Computed values

| crystal | symmetry | system | theory | result | observed |
|---|---|---|---|---|---|
| In2Si2O7 | C2/m | - | PBEsol | a-axis lattice constant 6.634 Å; b-axis lattice constant 8.659 Å; unit cell dimension c 4.731 Å; crystallographic density Dx 4.982 g/cm3; mean NN distance 1.724 Å; β (conventional cell) 102.6 deg | a = 6.626, b = 8.604, c = 4.707 Å (single crystal, 300 K, single-crystal X-ray diffraction, on the paper's own axes), density 5112 kg/m³ |
| CuLaO6Ti2 | P4/mmm, No. 123 | - | PBE | a-axis lattice constant 3.866 Å; unit cell dimension c 7.892 Å; crystallographic density Dx 5.548 g/cm3; mean NN distance 2.090 Å | - |
| FeLa2O6Sc | P4/mmm, No. 123 | - | PBEsol | a-axis lattice constant 3.939 Å; unit cell dimension c 7.748 Å; crystallographic density Dx 6.557 g/cm3; mean NN distance 2.080 Å; minimum distance from Fe to its nearest neighbors 1.843 Å; maximum distance from Fe to its first-shell neighbors 1.969 Å | - |
| F12Li2TiW | R-3m, No. 166 | +3% biaxial strain in the (0001) plane | PBE+D3(BJ) | a-axis lattice constant 5.904 Å; unit cell dimension c 26.27 Å; crystallographic density Dx 2.975 g/cm3; mean NN distance 1.863 Å; minimum distance from F to its nearest neighbors 1.858 Å; maximum distance from F to its first-shell neighbors 1.895 Å | - |
| O3-NaO2Sc | R-3m, No. 166 | +3% biaxial strain in the (0001) plane | PBEsol | a-axis lattice constant 3.245 Å; unit cell dimension c 16.00 Å; crystallographic density Dx 3.412 g/cm3; mean NN distance 2.234 Å; minimum distance from O to its nearest neighbors 2.158 Å; maximum distance from O to its first-shell neighbors 2.158 Å | unstrained NaO2Sc (R-3m): a = 3.166, c = 16.27 Å (diffraction) |
| Sr2MnO4 | I4/mmm | -2% uniaxial strain along [110] | r2SCAN | a-axis lattice constant 3.757 Å; unit cell dimension c 12.58 Å; crystallographic density Dx 5.503 g/cm3; mean NN distance 2.082 Å; minimum distance from O to its nearest neighbors 1.879 Å; maximum distance from O to its first-shell neighbors 1.952 Å | unstrained Sr2MnO4 (I4/mmm): a = 3.787, c = 12.496 Å (diffraction) |
| Al3GaO6 | Cm, No. 8 | -1% biaxial strain in the (100) plane | PBE | a-axis lattice constant 12.21 Å; b-axis lattice constant 2.954 Å; unit cell dimension c 5.665 Å; crystallographic density Dx 4.120 g/cm3; mean NN distance 1.805 Å; minimum distance from Ga to its nearest neighbors 1.936 Å | - |
| Ge4PbSi2Sn | I-4, No. 82 | +1% biaxial strain in the (001) plane | r2SCAN | a-axis lattice constant 5.943 Å; unit cell dimension c 11.54 Å; crystallographic density Dx 5.481 g/cm3; mean NN distance 2.486 Å; minimum distance from Si to its nearest neighbors 2.417 Å; maximum distance from Si to its first-shell neighbors 2.426 Å | - |
| CdCu2O4Sn | P-3m1, No. 164 | at 5 GPa | PBEsol | a-axis lattice constant 3.327 Å; unit cell dimension c 11.45 Å; crystallographic density Dx 6.386 g/cm3; mean NN distance 1.878 Å | - |
| Cr3MgO8Zn | P63mc, No. 186 | - | PBE+U | a-axis lattice constant 5.868 Å; unit cell dimension c 9.515 Å | - |
| GaTa | Cmmm | +1.5% uniaxial strain along [010] | PBE | a-axis lattice constant 3.545 Å; b-axis lattice constant 4.487 Å; unit cell dimension c 4.237 Å; crystallographic density Dx 12.35 g/cm3; mean NN distance 2.762 Å; minimum distance from Ga to its nearest neighbors 2.762 Å | - |
| Li7TaO6 | R3 | +0.75% uniaxial strain along [1-100] | PBEsol | a-axis lattice constant 5.560 Å; unit cell dimension c 14.53 Å; crystallographic density Dx 4.190 g/cm3; mean NN distance 1.923 Å; minimum distance from Ta to its nearest neighbors 1.986 Å; maximum distance from Ta to its first-shell neighbors 2.032 Å | - |
| Fe2In2O9Sr4 | Fmmm, No. 69 | - | PBE+U | a-axis lattice constant 8.260 Å; b-axis lattice constant 8.602 Å; unit cell dimension c 15.73 Å | - |
| GeNi2 | P63/mmc, No. 194 | +1% biaxial strain in the (0001) plane | PBE | a-axis lattice constant 4.068 Å; unit cell dimension c 5.058 Å; crystallographic density Dx 8.705 g/cm3; mean NN distance 2.409 Å; minimum distance from Ni to its nearest neighbors 2.349 Å; maximum distance from Ni to its first-shell neighbors 2.668 Å | unstrained GeNi2 (B8_1, P63/mmc): a = 3.934, c = 5.056 Å |
| As2In3Sb | P3m1, No. 156 | - | PBEsol | a-axis lattice constant 4.398 Å; unit cell dimension c 21.71 Å; crystallographic density Dx 5.625 g/cm3; mean NN distance 2.678 Å | - |
| Co11Rh | Pmm2, No. 25 | at 10 GPa | PBEsol | a-axis lattice constant 2.462 Å; b-axis lattice constant 11.82 Å; unit cell dimension c 4.238 Å; crystallographic density Dx 10.11 g/cm3; mean NN distance 2.399 Å; minimum distance from Co to its nearest neighbors 2.380 Å | - |
| AgCu3O2 | Cmce, No. 64 | -1% uniaxial strain along [100] | PBEsol | a-axis lattice constant 5.674 Å; unit cell dimension c 8.489 Å; crystallographic density Dx 6.622 g/cm3; mean NN distance 1.874 Å; minimum distance from Cu to its nearest neighbors 1.818 Å; maximum distance from Cu to its first-shell neighbors 1.818 Å | - |
| S4SnTi | I-4, No. 82 | -1.5% uniaxial strain along [001] | LDA | a-axis lattice constant 5.317 Å; unit cell dimension c 10.03 Å; crystallographic density Dx 3.452 g/cm3; mean NN distance 2.271 Å; minimum distance from S to its nearest neighbors 2.245 Å; maximum distance from S to its first-shell neighbors 2.402 Å | - |
| BaO9SnSr2Ti2 | P3m1, No. 156 | - | PBE | a-axis lattice constant 5.686 Å; unit cell dimension c 6.981 Å; crystallographic density Dx 5.700 g/cm3; mean NN distance 2.146 Å; minimum distance from Ba to its nearest neighbors 2.844 Å; maximum distance from Ba to its first-shell neighbors 2.902 Å | - |
| AsMnPt | F-43m, No. 216 | no spin | PBEsol | a-axis lattice constant 5.789 Å; crystallographic density Dx 11.12 g/cm3; mean NN distance 2.507 Å | - |
| NbReS2Se2 | P-6m2 | +2% uniaxial strain along [1-100] | r2SCAN+D3(BJ) | a-axis lattice constant 3.391 Å; unit cell dimension c 12.28 Å; crystallographic density Dx 6.912 g/cm3; mean NN distance 2.487 Å; minimum distance from Re to its nearest neighbors 2.403 Å; maximum distance from Re to its first-shell neighbors 2.421 Å | - |
| CdPbS2 | P3m1, No. 156 | at 3 GPa | PBE | a-axis lattice constant 4.144 Å; unit cell dimension c 7.713 Å; crystallographic density Dx 5.554 g/cm3; mean NN distance 2.588 Å; minimum distance from S to its nearest neighbors 2.518 Å; maximum distance from S to its first-shell neighbors 2.748 Å | - |
| SiGe | P63mc | -1.5% biaxial strain in the (11-20) plane | PBEsol | a-axis lattice constant 3.885 Å; unit cell dimension c 12.69 Å; crystallographic density Dx 3.988 g/cm3; mean NN distance 2.373 Å; minimum distance from Si to its nearest neighbors 2.359 Å; maximum distance from Si to its first-shell neighbors 2.397 Å | - |
| O6Pb2TiZr | P4/mmm, No. 123 | at 2.5 GPa | r2SCAN | a-axis lattice constant 4.054 Å; unit cell dimension c 8.026 Å; crystallographic density Dx 8.178 g/cm3; mean NN distance 2.140 Å; minimum Pb–neighbor distance d_min 2.776 Å | - |